trigonal ordered CaHg₀.₅Zn₁.₅O₃ (space group P3m1) by r2SCAN => cell volume per atom 14 Å3/atom
orthorhombic AlInAgZr (space group Pmmm) by PET-MAD-S 1.6 (machine-learned potential) => cell volume per atom 19 Å3/atom
alpha-bismuth trioxide (space group P2₁/c), (001) biaxial strain, ε = +1.6% by r2SCAN => cell volume per atom 17 Å3/atom; vs experimental value: unstrained Bi2O3 (P21/c): volume 16.47 Å³/atom (diffraction)
rhombohedral SnPbTe₂ (space group R3m), -1.2% [11̄00] uniaxial strain by r2SCAN => cell volume per atom 35 Å3/atom
Cr3Si-type PtNb₃ by PBEsol => cell volume per atom 17 Å3/atom; vs experimental value: volume 16.96 Å³/atom (diffraction)
orthorhombic TiHfSi (space group Fmmm) by HSE06 => cell volume per atom 17 Å3/atom
orthorhombic calcium scandate (CaSc₂O₄) (space group Cmcm) by r²SCAN+D3(BJ) => cell volume per atom 12 Å3/atom; vs experimental value: CaSc2O4 (Pnma): volume 12.20 Å³/atom (diffraction)
monoclinic strontium orthoplumbate (Sr₂PbO₄) (space group P2₁/m) by MS-B86bl => cell volume per atom 20 Å3/atom; vs experimental value: Sr2PbO4 (Pbam): volume 15.47 Å³/atom (diffraction)
orthorhombic InNi₄Sc (space group Cmmm) by vdW-DF3-opt1 => cell volume per atom 14 Å3/atom
hexagonal yttrium dialuminide (YAl₂) (space group P6/mmm), (0001) biaxial strain, ε = +2% by LDA => cell volume per atom 20 Å3/atom
monoclinic ordered Sn₂.₅Ge₀.₅Si₂C (space group Cm), (001) biaxial strain, ε = -2% by HSE06 => cell volume per atom 21 Å3/atom
cubic Ag₄PdCa (space group F4̄3m), (111) biaxial strain, ε = +0.5% by PBEsol => cell volume per atom 19 Å3/atom